Computed values

Crystal; Symmetry; System; Method; Remark; Result; measured
ordered MnS0.5Se0.5; R-3m; +1.2% biaxial strain in the (11-20) plane; DFT (PBEsol); not the ground state; "lattice parameter c 17.81 Å; density ρ 5.535 g/cm3; nearest-neighbor distance averaged over all atoms 2.508 Å; distance from manganese to the closest atom in its first coordination shell 2.472 Å; maximum distance from Mn to its first-shell neighbors 2.641 Å; ε⊥ (normal to the (11-20) plane) -0.700 %"; -
WGeC2; P3m1; -; PET-OMat-S (machine-learned potential); -; elastic tensor component C44 46.58 GPa; -
Rh4CoAl3; P3m1; -; PET-OMat-S (machine-learned potential); -; atomic volume 14 A^3/atom; -
SrPd2As2; I4/mmm; at 4 GPa; DFT (PBE); -; electronic density of states near the Fermi level (within about 0.2 eV) 0.384 states/eV per atom; -
H4MgO2Cl2; C2/m; -; rSCAN; -; atomic volume 13 A^3/atom; volume = 12.65 Å³/atom (298 K, diffraction)
PdNb2S6; -; free-standing 2D crystal, +2% biaxial strain in its plane; DFT (PBEsol); -; "electronic density of states near the Fermi level (within about 0.2 eV) 0.149 states/eV per atom; strain energy 8.538 meV per atom; average in-plane stress σ2D (+ tensile, − compressive) 2.192 N/m"; -
HfO2; P4_2/nmc; -; MACE-MPA-0+D3(BJ) (machine-learned potential); -; relative total energy (P21/c phase taken as zero) 36.32 meV per atom; -
alpha-quartz GeO2; P3_121; -; GW (G₀W₀@PBE); -; calculated band gap 5.7 eV; band gap = 6.6 eV (hexagonal, quartz type)
Li3PSeS3; Amm2; -; DFT (PBE); doubtful; harmonic average of the effective mass of holes over crystal directions 1.274 m₀; -
FePS3; C2/m; -; MACE-MPA-0 (machine-learned potential); "not the ground state; doubtful: it includes the strain energy of another functional's geometry"; formation energy per atom -0.2 eV per atom; -
AgCuSn2; Pnnm; -; RPBE; -; electronic density of states near the Fermi level (within about 0.2 eV) 0.359 states/eV per atom; -
La2TiScO6; P4/mmm; -; DFT (PBEsol); -; formation energy per atom -3.3 eV per atom; -
In2AlAs3; P3m1; -; DFT (PBE); doubtful; "shear modulus (VRH average) 24.80 GPa; aggregate Young's modulus Y (VRH) 63.77 GPa; elastic tensor component C11 86.18 GPa; elastic tensor component C12 41.01 GPa; elastic tensor component C13 24.09 GPa; elastic tensor component C33 95.19 GPa"; -
Pb2TiSnO6; Amm2; +6.75% shear strain between [001] and [010]; PBE0; -; calculated Eg^dir 3.941 eV; -
LaPd2Ge2; I4/mmm; +6.75% shear strain between [100] and [001]; MS2; -; electronic density of states near the Fermi level (within about 0.2 eV) 0.531 states/eV per atom; -
CuBiSbCl; R3m; at 1 GPa; PET-OMAD-S+D3(BJ) (machine-learned potential); -; atomic volume 26 A^3/atom; -
Hf2TiS3Se3; -; free-standing 2D crystal; DFT (PBE); -; frequency of the lowest Γ-point optical mode (negative values denote imaginary frequencies) 51.94 cm^-1; -
RuAl; P-6m2; -; DFT (PBE); -; formation energy per atom -0.5 eV per atom; RuAl (Pm-3m): formation enthalpy = -124 kJ/mol (give or take 0.017, by direct synthesis calorimetry)
Sr2HfTiO6; P4/mmm; -; DFT (PBEsol); -; "a 5.640 Å; lattice parameter c 4.019 Å; density ρ 6.463 g/cm3; nearest-neighbor distance averaged over all atoms 2.137 Å; distance from oxygen to the closest atom in its first coordination shell 1.941 Å; maximum distance from O to its first-shell neighbors 2.047 Å"; -
TiPtSSe3; P3m1; -; PBE+D3(BJ); -; formation energy per atom -0.8 eV per atom; -
Rb3BrI2; P-3m1; -; DFT (PBE); -; "density ρ 3.315 g/cm3; nearest-neighbor distance averaged over all atoms 3.641 Å; a 5.178 Å; lattice parameter c 12.73 Å; average distance from the Rb site to its 6 nearest neighbors 3.667 Å"; -
KNaMn4O8; Pmmn; -; PBE+U; -; atomic volume 13 A^3/atom; -
Hf2Zr2SnS10; P-3m1; -0.75% biaxial strain in the (0001) plane; PBE+D3(BJ); -; "a 3.600 Å; lattice parameter c 28.82 Å; density ρ 5.023 g/cm3; nearest-neighbor distance averaged over all atoms 2.548 Å; distance from hafnium to the closest atom in its first coordination shell 2.540 Å; maximum distance from Hf to its first-shell neighbors 2.541 Å"; -
LiLaAu4Ge4; P4mm; -; DFT (PBEsol); -; formation energy per atom -0.4 eV per atom; -
InGaAlN3; P3m1; -; r2SCAN meta-GGA; -; average electron effective mass 0.19 m₀; -
palladinite (PdO); -; -; PET-OMat-S (machine-learned potential); -; "shear modulus (VRH average) 39.86 GPa; aggregate Young's modulus Y (VRH) 110.3 GPa; elastic tensor component C11 212.9 GPa; elastic tensor component C12 90.61 GPa; elastic tensor component C13 140.3 GPa; elastic tensor component C33 309.9 GPa"; -
Ta2O5; Pbam; -; DFT (PBE); -; calculated Eg^dir 2.944 eV; Ta2O5 (Amm2): band gap = 4.0 eV (powder, diffuse reflectance)
ordered Cd0.5Zn0.5S; P-4m2; +2% uniaxial strain along [110]; DFT-LDA; without LO-TO splitting; ω_max(Γ) 314 cm^-1; -
Mn2PCl; P-6m2; -; MACE-MPA-0 (machine-learned potential); -; "shear modulus (VRH average) 12.02 GPa; aggregate Young's modulus Y (VRH) 33.23 GPa"; -
ordered TiSi0.5Ge1.5; C222; +2% biaxial strain in the (001) plane; DFT (PBEsol); doubtful: the average over energy may be far from the value at the Fermi level itself, and can even change the other way; electronic density of states near the Fermi level (within about 0.4 eV) 0.364 states/eV per atom; -
Mo2ReS6; P3m1; at 1 GPa; PBE+D3(BJ); -; atomic volume 17 A^3/atom; -
Au3Zn; Pm-3m; -; DFT (PBE); -; "elastic tensor component C44 38.39 GPa; Poisson's ratio from the Hill-averaged bulk and shear moduli 0.422; longitudinal sound speed in the polycrystalline material 3.211 km s⁻¹; shear sound speed (polycrystalline) 1.180 km s⁻¹; Debye temperature derived from elastic moduli 154.2 K"; -